Computed values

As measured, unstrained Ni0.5Pt0.5 (alloy, Fm-3m) has a saturation moment per atom of 0.22 μB (average moment per atom). When hexagonal NiPt [P-6m2] (+1.2% axial strain in the [0001] direction) is calculated with vdW-DF-C09, the net magnetic moment is 0.52 μB per atom. We ran GGA-PBE on γ-TeO2 (under biaxial strain of +0.75% in the (001) plane) and found that its longest distance from O to its first shell of neighbours is 2.104 Å and its strain normal to the (001) plane is -0.338 %. We ran PET-OMat-S (machine-learned potential) on LaNi2Ge2 [I4/mmm] and found that its lowest optical phonon at the zone centre (negative if imaginary) is 53.13 cm⁻¹. When LiCuV2O4 [Imma] is calculated with r²SCAN, the net magnetic moment is 0.09 μB per atom. We ran GGA-PBEsol on KSe3Cl [R3m] (remark: doubtful) and found that its mean electron effective mass is 1.45 electron masses. We ran r²SCAN on rhombohedral PbCd3S4 [R3m] and found that its formation energy is -0.69 eV per atom. In experiments on CdSe (F-43m), the band gap is 1.7 eV (sphalerite, 300 K, direct). We ran GGA-PBE on zinc-blende CdSe [F-43m] and found that its computed band gap is 0.46 eV. In the lab, InS (orthorhombic, Pnnm) shows a density of 5.2 g/cm³ (298 K). We ran PBE+D3(BJ) on hexagonal InS [P-6m2] and found that its density is 4.658 g/cm³, its mean distance to the nearest neighbour is 2.533 Å, its lattice constant a is 3.880 Å, its lattice constant c is 16.07 Å and its mean distance from the S site to its 3 nearest neighbours is 2.533 Å. When trigonal MoGeC2 [P3m1] is calculated with GGA-PBEsol, the volume is 12.3 Å³ per atom. We ran PET-OMat-S (machine-learned potential) on trigonal Sn3Ge2Si [P3m1] and found that its volume is 29.5 Å³ per atom. When orthorhombic HfTaTi2O8 [Pmmm] (under biaxial strain of +0.5% in the (001) plane) is calculated with r²SCAN, the lattice constant a is 3.091 Å, the lattice constant b is 6.661 Å, the lattice constant c is 6.689 Å, the density is 7.030 g/cm³, the mean distance to the nearest neighbour is 2.005 Å and the shortest distance from Ti to its first shell of neighbours is 1.989 Å. When MoSeO6 [Pmn21] is calculated with rev-vdW-DF2, the volume is 14.4 Å³ per atom. We ran GGA-PBE on hexagonal La2O3 [P-3m1] (-1% axial strain in the [0001] direction) and found that its energy relative to the unstrained cell is 0.541 meV/atom and its uniaxial stress, positive in tension is -0.904 GPa. We ran GFN1-xTB (tight binding) on trigonal TaSi3C4 [P3m1] (-3% axial strain in the [11-20] direction) and found that its density of states within about 0.4 eV of the Fermi level is 0.273 states/eV per atom. When InBGaAl2As5 [R3m] is calculated with r²SCAN, the volume is 22.1 Å³ per atom. When trigonal Zn3S2Se [P3m1] (biaxially strained by +2% in the (0001) plane, cell otherwise fixed) is calculated with PET-OMat-S (machine-learned potential), the energy relative to the unstrained cell is 7.858 meV/atom and the mean in-plane stress, positive in tension is 2.824 GPa.